Q: What does DFT-PBEsol give for Li2AuSn [F-43m] (at 6 GPa)?
A: The a-axis length is 6.291 angstrom, the theoretical density is 8.791 g/cm³, the mean NN distance is 2.724 angstrom, the shortest bond length from Au to its first coordination sphere is 2.724 angstrom, the largest Au–ligand distance in the first coordination shell is 2.724 angstrom and the change in cell volume is -7.265 %.
As measured, Li2AuSn (F-43m) at ambient pressure has a = 6.438 Å (diffraction).

Q: What does DFT-PBE give for Sc4In3N7 [C2/m] (-1% uniaxial strain along [010])?
A: The a-axis length is 10.32 angstrom, the b-axis length is 4.552 angstrom, the lattice parameter c is 7.294 angstrom, the theoretical density is 6.096 g/cm³, the mean NN distance is 2.240 angstrom and the shortest bond length from N to its first coordination sphere is 2.209 angstrom.

Task: estimate the DFT-PBE result for Mo2CrB2 [P4/mbm].
Answer: a-axis length 5.823 angstrom and lattice parameter c 3.124 angstrom

Q: What does DFT-PBE give for ordered Ga$_{0.75}$Al$_{0.25}$ [P4/mmm]?
A: The a-axis length is 2.993 angstrom, the lattice parameter c is 8.121 angstrom, the theoretical density is 5.391 g/cm³ and the mean NN distance is 2.902 angstrom.

Q: What does DFT-PBE give for In6AlSb7 [R3] (-1.2% biaxial strain in the (0001) plane)?
A: The a-axis length is 12.15 angstrom, the lattice parameter c is 11.47 angstrom, the theoretical density is 5.327 g/cm³, the mean NN distance is 2.792 angstrom, the shortest bond length from Al to its first coordination sphere is 2.698 angstrom and the largest Al–ligand distance in the first coordination shell is 2.711 angstrom.

Task: estimate the DFT-PBEsol result for ordered Si$_{0.25}$Ge$_{0.75}$O$_2$ [Immm] (under 6 GPa pressure).
Answer: a-axis length 5.651 angstrom, b-axis length 6.108 angstrom, lattice parameter c 6.127 angstrom, theoretical density 5.873 g/cm³, mean NN distance 1.819 angstrom and shortest bond length from O to its first coordination sphere 1.780 angstrom

Task: estimate the DFT-PBEsol result for PtNiGeSi [Pmc21].
Answer: a-axis length 3.510 angstrom, b-axis length 5.903 angstrom, lattice parameter c 5.416 angstrom, theoretical density 10.49 g/cm³, mean NN distance 2.342 angstrom and shortest bond length from Pt to its first coordination sphere 2.357 angstrom

Task: estimate the DFT-PBEsol result for Ge2NPO [Cc] (+2.4% biaxial strain in the (001) plane).
Answer: a-axis length 9.722 angstrom, b-axis length 6.347 angstrom, lattice parameter c 5.581 angstrom, theoretical density 4.005 g/cm³, mean NN distance 1.908 angstrom and shortest bond length from P to its first coordination sphere 2.288 angstrom

Q: What does DFT-r2SCAN give for W3MoO12 [P4/mmm] (-1.2% biaxial strain in the (110) plane)?
A: The a-axis length is 7.599 angstrom, the lattice parameter c is 3.759 angstrom, the theoretical density is 6.423 g/cm³, the mean NN distance is 1.888 angstrom, the shortest bond length from W to its first coordination sphere is 1.879 angstrom and the largest W–ligand distance in the first coordination shell is 1.905 angstrom.

Task: estimate the rVV10 result for B$_2$GaN$_2$Sb [Cm] (under 2 GPa pressure).
Answer: a-axis length 6.793 angstrom, b-axis length 7.035 angstrom, lattice parameter c 4.966 angstrom, theoretical density 3.754 g/cm³, mean NN distance 1.591 angstrom and shortest bond length from Ga to its first coordination sphere 1.980 angstrom

Q: What does DFT-PBE give for Ga$_3$InP$_3$Sb [Pmm2] (-1.2% axial strain in the [100] direction)?
A: The a-axis length is 4.013 angstrom, the b-axis length is 8.253 angstrom, the lattice parameter c is 5.794 angstrom, the theoretical density is 4.662 g/cm³, the mean NN distance is 2.455 angstrom and the shortest bond length from P to its first coordination sphere is 2.392 angstrom.

Q: What does DFT-PBE give for GeN$_4$Sn$_2$ [I$\bar{4}$2d] (under 4 GPa pressure)?
A: The a-axis length is 7.279 angstrom, the lattice parameter c is 6.777 angstrom, the theoretical density is 6.771 g/cm³, the mean NN distance is 1.933 angstrom, the shortest bond length from Sn to its first coordination sphere is 2.096 angstrom and the largest Sn–ligand distance in the first coordination shell is 2.136 angstrom.

Task: estimate the DFT-PBEsol result for FeB-type SiZr.
Answer: a-axis length 6.948 angstrom, b-axis length 3.775 angstrom, lattice parameter c 5.280 angstrom, theoretical density 5.723 g/cm³, mean NN distance 2.589 angstrom and shortest bond length from Zr to its first coordination sphere 2.719 angstrom
When it is measured, a = 6.968, b = 3.778, c = 5.291 Å (diffraction, on the paper's own axes) and the density is 5.56 g/cm³ (B27 orthorhombic).

Task: estimate the DFT-PBE result for HfMoO$_5$ [Pm].
Answer: a-axis length 3.976 angstrom, b-axis length 3.794 angstrom, lattice parameter c 6.567 angstrom, theoretical density 6.017 g/cm³, mean NN distance 1.888 angstrom and conventional unit cell angle β 99.10 degrees

Q: What does DFT-PBEsol give for CeYCo₆B₄ [P6/mmm]?
A: The a-axis length is 4.956 angstrom, the lattice parameter c is 5.980 angstrom, the theoretical density is 8.171 g/cm³, the mean NN distance is 2.201 angstrom, the shortest bond length from Y to its first coordination sphere is 2.861 angstrom and the largest Y–ligand distance in the first coordination shell is 2.990 angstrom.

Q: What does DFT-PBEsol give for Sn3GeSi8 [Cm] (-2% uniaxial strain along [010])?
A: The a-axis length is 15.05 angstrom, the b-axis length is 3.950 angstrom, the lattice parameter c is 9.717 angstrom, the theoretical density is 3.904 g/cm³, the mean NN distance is 2.413 angstrom and the shortest bond length from Sn to its first coordination sphere is 2.532 angstrom.